Computed values

MACE-MPA-0 (machine-learned potential) run on Fe2Ni [C2/m], -1% biaxial strain parallel to (001) finished: atomic volume = 11.5 Å³ per atom
PBE run on Ni [Fm-3m] finished: atomic volume = 10.9 Å³ per atom [expt.: volume = 10.94 Å³/atom (diffraction)]
LAK run on rock-salt titanium mononitride [Fm-3m], +3% biaxial strain parallel to (110) finished: atomic volume = 10.2 Å³ per atom [expt.: unstrained TiN (Fm-3m): volume = 9.51 Å³/atom (diffraction)]
LAK run on LiBiV4O12 [P-1] finished: atomic volume = 12.2 Å³ per atom
r2SCAN run on orthorhombic perovskite sodium antimonate, orthorhombic Pna2_1 symmetry before relaxation finished: atomic volume = 11.3 Å³ per atom [expt.: volume = 11.21 Å³/atom (diffraction)]
r2SCAN run on AgIn3 [Cmmm] finished: atomic volume = 23.5 Å³ per atom
LDA run on bismuth selenochloride [Pnma] finished: atomic volume = 26.4 Å³ per atom
PBE run on PtCoB2 [I-4m2], +0.5% biaxial strain parallel to (001) finished: atomic volume = 9.4 Å³ per atom